Computed values

According to r2SCAN meta-GGA, CaBa4Se3S2 (Cm) has a theoretical smallest direct gap of 2.562 eV.

According to GGA-PBEsol, ordered Cd0.25Mg0.75Te (Pmm2, orthorhombic) has a theoretical smallest direct gap of 1.836 eV. Measurements on Cd0.25Mg0.75Te (alloy, F-43m) find a band gap of 2.8 eV (film).

According to HSE06 hybrid DFT, Cd4SbAsI2 (I-4, tetragonal) has a theoretical smallest direct gap of 1.441 eV.

According to HSE03, TiSnPtSe6 (P312, trigonal) has a theoretical smallest direct gap of 0.908 eV.

According to DD-RSH-CAM, GaNbO4 (C2/m, monoclinic) has a theoretical smallest direct gap of 6.829 eV.

At the DD-RSH-CAM level, RbBrF2 (P63/mmc) shows a theoretical smallest direct gap of 8.036 eV.

At the GW (G0W0@PBEsol) level, 6H-CdI2 (P3m1, trigonal) shows a theoretical smallest direct gap of 3.612 eV. Experimentally, CdI2 (P63mc) has a smallest direct gap of 3.8 eV (at an unstated temperature, by optical reflectivity, on a single crystal).

According to DD-r2SCANH, Ruddlesden-Popper Ba2SnO4 (I4/mmm) has a theoretical smallest direct gap of 5.671 eV.